crystal, space group, case, theory, remark, result, experimental value
monoclinic ordered Ta0.75Nb0.25Ga, Cm, -, PET-MAD-S 1.6 (machine-learned potential), -, E_form -0.29 eV/atom, -
monoclinic Ba2Ga3Si3In2, C2, -, DFT (PBEsol), -, mean Ga–neighbor distance (4 nearest neighbors) 2.637 Å; mean Si–neighbor distance (4 nearest neighbors) 2.666 Å, -
monoclinic Hg2SnTe2Se2, P2, P = 6 GPa, PET-OMat-S (machine-learned potential), without LO-TO splitting, highest optical phonon frequency at Γ 212 cm-1, -
Tl2HfCl2Br4, C2/m, -, DFT-LDA, -, computed lowest direct band-gap energy E_dir 2.936 eV, -
tetragonal LaCoCd5, P4/mmm, -, DFT (PBEsol), -, B_0 63 GPa, -
ZrO2, Pca21, -, HSE06 hybrid DFT, -, computed band gap 5.52 eV, ZrO2 (P21/c): band gap 5.5 eV
stannite Cu2ZnSiTe4, I-42m, (100) plane strained biaxially by -1.2%, DFT-LDA, -, computed lowest direct band-gap energy E_dir 0.161 eV, "unstrained Cu2ZnSiTe4 (stannite, I-42m): band gap 1.47 eV (300 K, direct)"
LaInSi, P63/mmc, -, r2SCAN meta-GGA, -, E_form -0.59 eV/atom, -
tetragonal CdY2ScN, P4/mmm, at the lattice parameters of MgY2ScN, optB88-vdW, -, computed band gap 0.00 eV, -
BaMgO2, P3121, -, HSE06 hybrid DFT, -, atomic volume 16.9 Å³ per atom, -
Hf2TiAlC4, Pmmm, -, DFT (PBEsol), -, atomic volume 11.2 Å³ per atom, -
orthorhombic Mn2Al, Fmmm, -, HSE06 hybrid DFT, "doubtful: a missing or small moment may come from starting with too little spin, or none", atomic volume 11.2 Å³ per atom, -